Simulation summary

When Na₆CTe in R3̄m, rhombohedral is calculated with DFT (PBEsol), the ρ is 2.101 g/cm^3, the average nearest-neighbor distance ⟨dNN⟩ is 2.731 Å, the cell length a is 4.896 Å, the cell length c is 31.69 Å and the mean bond length between the Te site and its 8 nearest neighbours is 3.315 Å.
We ran DFT (PBEsol) on ZnCr₂O₂Se₂ in Cm, monoclinic (NSP calculation) and found that its ρ is 6.149 g/cm^3 and its average nearest-neighbor distance ⟨dNN⟩ is 2.036 Å.
We ran DFT (PBEsol) on L12 VRh₃ and found that its ρ is 11.28 g/cm^3, its average nearest-neighbor distance ⟨dNN⟩ is 2.655 Å, its cell length a is 3.755 Å and its mean bond length between the V site and its 12 nearest neighbours is 2.655 Å. In the lab, it shows a = 3.784 Å (diffraction).
We ran DFT (PBEsol) on TlInTe₅ (thallium indium telluride) in C2, monoclinic and found that its ρ is 6.792 g/cm^3, its average nearest-neighbor distance ⟨dNN⟩ is 2.871 Å, its cell length a is 11.28 Å, its lattice constant b is 22.07 Å, its cell length c is 7.973 Å and its angle β between the conventional lattice vectors a and c is 135.0 °.
We ran PBE+D3(BJ) on TlGaSeTe in P6̄m2, hexagonal and found that its ρ is 6.551 g/cm^3, its average nearest-neighbor distance ⟨dNN⟩ is 2.653 Å, its cell length a is 4.121 Å, its cell length c is 16.57 Å and its mean bond length between the Tl site and its 4 nearest neighbours is 2.771 Å.
We ran DFT (PBEsol) on In3Al5N8 in Pm and found that its ρ is 5.027 g/cm^3, its average nearest-neighbor distance ⟨dNN⟩ is 1.937 Å, its cell length a is 5.677 Å, its lattice constant b is 3.255 Å, its cell length c is 10.57 Å and its angle β between the conventional lattice vectors a and c is 90.03 °.
We ran DFT (PBE) on Ga₂AlP₃ (gallium aluminum phosphide) in P3m1, trigonal and found that its ρ is 3.439 g/cm^3, its average nearest-neighbor distance ⟨dNN⟩ is 2.382 Å, its cell length a is 3.894 Å, its cell length c is 9.534 Å and its mean bond length between the P site and its 4 nearest neighbours is 2.384 Å.
When ordered W₀.₅Mo₀.₅S₃ in P4mm, tetragonal is calculated with DFT (PBE), the ρ is 2.975 g/cm^3, the average nearest-neighbor distance ⟨dNN⟩ is 2.222 Å, the cell length a is 6.355 Å, the cell length c is 6.525 Å and the mean first-shell distance at the S site is 2.286 Å.